Computed values

## tetragonal ZnPt$_{7}$Si$_{2}$ (I4/mmm)
MS-PBEl results
electronic density of states near the Fermi level (within about 0.4 eV): 0.422 states/eV per atom

## AlSb (F-43m), Mo substituting for Al, 1 in 16
DFT-r2SCAN results
theoretical widest DOS gap near the Fermi level E$_{F}$: 0.663 eV
theoretical HOMO-LUMO gap: 0.000 eV
experiment: undoped AlSb (F-43m): band gap 1.6 eV